Calculated properties

At the r2SCAN+SOC level, LuYSe2F2 [No. 166] shows a calculated E_g^dir of 3.003 eV.
At the DFT (r2SCAN) level, a neutral Si vacancy (next to 3 Mo, 5 Si and 2 W) in W2MoSi6 [Fmmm] (27-atom cell) shows a mean radial displacement of the defect's first coordination shell (positive outward) of 0.008 Å and a greatest distance moved by any host atom of 0.107 Å.
According to DFT-PBEsol, a neutral Al antisite on the Ag site in AlAg [No. 187] (supercell size: 36 atoms) has a mean radial displacement of the defect's first coordination shell (positive outward) of 0.001 Å and a greatest distance moved by any host atom of 0.019 Å.
At the MACE-MPA-0 (machine-learned potential) level, o-HfO2 [No. 29] shows an atomic volume of 11 Å3/atom. Measurements on HfO2 (P21/c) find a volume of 11.53 Å³/atom (diffraction).
At the PBE+D3(BJ) level, TaHf3Se8 [No. 12] shows an atomic volume of 23 Å3/atom.
At the DFT (LDA) level, CdI2-type FeI2 shows a calculated energy gap of 0.0 eV.
At the DFT-PBEsol level, a Zr-for-Ti substitution (site 2 of 3) in ordered TiPtGe0.75Si0.25 [No. 38] (1 out of 8) shows a cell length a of 4.192 Å, a lattice parameter b of 8.387 Å, a lattice parameter c of 11.86 Å, an average bond length at the dopant site (4 nearest neighbors) of 2.612 Å and a ΔV_atom/V_atom of 1.451 %.
At the DFT (r2SCAN) level, a two-dimensional (2D) nanosheet of Ge3AsP2 (remark: doubtful: it includes the strain energy of another functional's geometry) shows a formation energy of 0.0 eV per atom.
At the DFT-PBE level, Nb substituting for Ti (site 1 of 2) in HfTi3O8 [P2/m] (1 in 6) (remark: doubtful) shows a total spin magnetic moment of the cell of 0.000 μB and a largest single-site spin moment (m_max) of 0.000 μB.
According to PBE+D4, CsRbH2 [R-3m] (remark: doubtful: it includes the strain energy of another functional's geometry) has a formation energy of -0.3 eV per atom.
At the DFT-PBE level, a NbTiSiGe(010) slab [No. 8] (film 7.2 angstroms in thickness) shows a surface formation energy of 1.7 J m⁻².
According to DFT-PBE, a two-dimensional (2D) nanosheet of Mo2ZrS6 [No. 8] (2 monolayers) has an electronic DOS in a window of about ±0.2 eV centered on the Fermi energy of 0.582 states/eV per atom.
According to PET-OMat-S (machine-learned potential), Na2PdAs2 [Cmcm] has a formation energy of -0.4 eV per atom.
According to DFT-PBE, a neutral vanadium antisite on the Mo site in MoVN2 [No. 164] (36-atom supercell, elemental reference states) has a formation enthalpy of -1.2 eV.
According to PET-OMAD-S (machine-learned potential), a neutral Ge-on-Si antisite in Sn3SiGe4 [P3m1] (32-atom cell, from the pure elements) has a formation enthalpy of -0.2 eV.
At the revPBE level, the (10-10) surface of WAs [P63mc] (5.2 Å film) shows an electronic DOS in a window of about ±0.4 eV centered on the Fermi energy of 0.677 states/eV per atom.